formula  space group  case  observed  theory  remark  ω_max(Γ) [cm^-1]
Sn2LaTaO6  R-3  -  -  SevenNet-l3i5 (machine-learned potential)  without LO-TO splitting  717
CFN  Pmmn  under 1.5 GPa  -  HSE06+D3  without LO-TO splitting  2469
Ti4IrNi3  R-3m  -  -  PBEsol  without LO-TO splitting  271
Ga2TeSe  P63mc  -  -  r2SCAN+D3(BJ)  without LO-TO splitting  299
CSe2  P42/mnm  under 6 GPa  -  rVV10  without LO-TO splitting  1244
Sn2LaPt  Cmcm  -  -  PBEsol  without LO-TO splitting  173
Ag3Zn8  C2/m  -  -  r²SCAN  without LO-TO splitting  179
BaBi  P63/mmc  -  -  vdW-DF-C09  without LO-TO splitting  101
La3Ni2Ge2  Immm  -  -  HSE06  without LO-TO splitting  214
C14H8S6  P21/c  at 3 GPa  -  r2SCAN+D3(BJ)  without LO-TO splitting  3310
rutile MgF2  P42/mnm  (001)-plane biaxial strain: -3%, cell clamped out of plane  unstrained MgF2 (rutile, P42/mnm): highest zone-centre phonon 511.2 cm⁻¹ (single crystal, 300 K, Raman spectroscopy)  r²SCAN  without LO-TO splitting  584
NaBiPb2O6  C2/m  -  -  MACE-MPA-0 (machine-learned potential)  without LO-TO splitting  493
In5BAs4Sb2  P3m1  -  -  PET-OMAD-S (machine-learned potential)  without LO-TO splitting  588
SbCl5  P21/c  at 4 GPa  -  rVV10  without LO-TO splitting  367
Ga3PAsSb  P3m1  -  -  PBEsol  without LO-TO splitting  348
Ti2Co4Al3  P-3m1  -  -  PBEsol  without LO-TO splitting  369
NiZnAs  F-43m  -  -  PET-OMat-S (machine-learned potential)  without LO-TO splitting  209
NiCo2TiO6  R3  -  -  PBEsol  without LO-TO splitting  644
Na2Ba2UO2S4  P-1  +3% (001) biaxial strain  -  r²SCAN  without LO-TO splitting  668
WPt7  Fm-3m  -  -  PBEsol  without LO-TO splitting  198
YIn2AlAs4  I4/mmm  -  -  PET-MAD-S 1.6 (machine-learned potential)  without LO-TO splitting  300
Pt7Ni5  Pmm2  -  -  PBEsol  without LO-TO splitting  262
Cr3As  Pm-3n  -  -  MACE-MPA-0 (machine-learned potential)  without LO-TO splitting  264
PbOsF6  R-3  -  -  r²SCAN  without LO-TO splitting  618